Task: estimate the PBEsol+D3(BJ) result for a 2D sheet of BiSeBr in P6$_{3}$mc (2 layers).
Answer: theoretical smallest valence-to-conduction band gap at the same k-point 1.443 eV
When BiSeBr (Pnma) is measured, the smallest direct gap is 1.54 eV (film, room-temperature photoluminescence peak).

Q: What does PBEsol give for Cu$_{3}$Se$_{2}$Cl$_{2}$ in I2$_{1}$3?
A: The electronic DOS in a window of about ±0.4 eV centered on the Fermi energy is 0.838 states/eV per atom.

Q: What does BEEF-vdW give for CuHg2GaS4 in I-4?
A: The compression modulus is 55 GPa.

Task: estimate the HSE06 result for La$_{2}$Ni$_{2}$Ga (010) in C2/c (8.2 Å film).
Answer: electronic DOS in a window of about ±0.2 eV centered on the Fermi energy 0.553 states/eV per atom

Q: What does rMS-RPBEl give for neutral Ta on the Ti site in Ti$_{2}$TaB$_{6}$ in P-31m (54-atom cell, from the pure elements) (remark: doubtful: it includes the strain energy of another functional's geometry)?
A: The formation energy E$_{f}$ is 1.27 eV.

Task: estimate the HSE06 result for Cr substituting for vanadium in V$_{2}$MoSi in P4$_{2}$/mmc (1 in 16) (remark: doubtful: it includes the strain energy of another functional's geometry).
Answer: substitutional energy 1.39 eV

Q: What does SevenNet-0 (machine-learned potential) give for Fe substituting for Ta in 2Ha-TaSe$_{2}$ (1 in 8) (remark: doubtful: it includes the strain energy of another functional's geometry)?
A: The substitutional energy is 1.77 eV.

Task: estimate the HSE06 result for WO$_{2}$ (110) in Fm-3m (6.9 Å film).
Answer: theoretical band gap 0.00 eV